- orthorhombic La$_{3}$TiO$_{4}$Cl$_{5}$ [Pnma, orthorhombic], under biaxial strain of -3% in the (100) plane: GGA-PBEsol volume 18.3 Å³/atom
- triclinic C$_{5}$H$_{6}$N$_{2}$O$_{5}$ [P$\bar{1}$, triclinic], under 4 GPa: r2SCAN+D3(BJ) volume 7.5 Å³/atom; vs measured: C5H6N2O5 (P-1) at ambient pressure: volume = 9.51 Å³/atom (298 K, diffraction)
- monoclinic yttrium scandium gallium selenide (Y$_{3}$ScGa$_{2}$Se$_{6}$) [Cm, monoclinic], under biaxial strain of +1.6% in the (100) plane: PET-OMAD-S (machine-learned potential) volume 23.7 Å³/atom
- rhombohedral silver indium fluoride (AgIn$_{2}$F$_{7}$) [R$\bar{3}$m, rhombohedral], uniaxially strained by -0.75% along [0001]: PET-OMAD-S (machine-learned potential) volume 13.3 Å³/atom
- Pd5Ag [C2/m], +1% biaxial strain in the (001) plane: PET-OMat-S (machine-learned potential) volume 15.9 Å³/atom
- orthorhombic Y-Ga compound YGa [Cmcm, orthorhombic], uniaxially strained by -2% along [100]: PET-OMAD-S (machine-learned potential) volume 22.9 Å³/atom; vs measured: unstrained YGa (Cmcm): volume = 23.79 Å³/atom (diffraction)
- C14 TaCo$_{2}$, under biaxial strain of +0.5% in the (0001) plane: PET-OMat-S (machine-learned potential) volume 12.7 Å³/atom; vs measured: unstrained TaCo2 (Fd-3m): volume = 12.59 Å³/atom (diffraction)
- Bi2O2Se [I4/mmm]: GGA-PBEsol volume 18.3 Å³/atom; vs measured: volume = 18.49 Å³/atom (diffraction)
- orthorhombic silver metasilicate (Ag$_{2}$SiO$_{3}$) [P2$_{1}$2$_{1}$2$_{1}$, orthorhombic]: MACE-MPA-0+D3(BJ) (machine-learned potential) volume 13.6 Å³/atom; vs measured: volume = 13.35 Å³/atom (diffraction)
- tetragonal ordered SrSe$_{0.5}$Te$_{0.5}$ [P4/nmm, tetragonal]: LDA volume 36.9 Å³/atom
- hexagonal cesium scandium sulfide (CsScS$_{2}$) [P6$_{3}$/mmc, hexagonal]: MACE-MPA-0 (machine-learned potential) volume 26.2 Å³/atom
- cubic trichromium silicide (Cr$_{3}$Si) [Fm$\bar{3}$m, cubic]: r²SCAN (remark: doubtful) volume 12.1 Å³/atom; vs measured: Cr3Si (Pm-3n): volume = 11.81 Å³/atom (diffraction)
- InAl6P2As5 [Imm2]: PET-OMAD-S (machine-learned potential) volume 22.8 Å³/atom
- orthorhombic ordered Mg$_{1.5}$Zn$_{0.5}$Au [Cmmm, orthorhombic], uniaxially strained by -3% along [010]: GGA-PBEsol volume 17.0 Å³/atom
- Nb2RuIrO8 [Imm2], +0.5% biaxial strain in the (001) plane: r²SCAN volume 11.4 Å³/atom
- hexagonal sodium scandium telluride (NaScTe$_{2}$) [P6$_{3}$/mmc, hexagonal]: GGA-PBEsol volume 28.5 Å³/atom
- orthorhombic Y$_{4}$BSeS$_{2}$ [Imma, orthorhombic], Imma ordered phase, 46% dissimilar pairs: PET-MAD-S 1.6 (machine-learned potential) volume 21.9 Å³/atom
- tetragonal Y-Pt-In compound Y$_{2}$Pt$_{2}$In [P4/mbm, tetragonal], under biaxial strain of -1.5% in the (001) plane: GGA-PBEsol volume 21.1 Å³/atom
- tetragonal cesium barium phosphide (CsBaP) [P4/nmm, tetragonal]: r²SCAN volume 43.0 Å³/atom
- cubic Li-Cd-Tl compound Li$_{2}$CdTl [F$\bar{4}$3m, cubic]: r²SCAN volume 19.5 Å³/atom
- tetragonal barium niobium oxide (Ba$_{2}$Nb$_{5}$O$_{9}$) [P4/mmm, tetragonal], under biaxial strain of +0.75% in the (100) plane: r2SCAN+D3(BJ)+SOC volume 13.4 Å³/atom; vs measured: unstrained Ba2Nb5O9 (P4/mmm): volume = 13.29 Å³/atom (diffraction)
- orthorhombic Mo-Os compound MoOs$_{3}$ [Pmmn, orthorhombic]: r2SCAN+SOC volume 14.4 Å³/atom
- orthorhombic Sr$_{4}$As$_{2}$ClBr [Cmmm, orthorhombic], P2/m ordered phase, 62% dissimilar pairs: GGA-PBEsol volume 30.0 Å³/atom
- rhombohedral B$_{3}$Al$_{5}$As$_{3}$Sb$_{5}$ [R3m, rhombohedral]: r2SCAN0+SOC volume 22.5 Å³/atom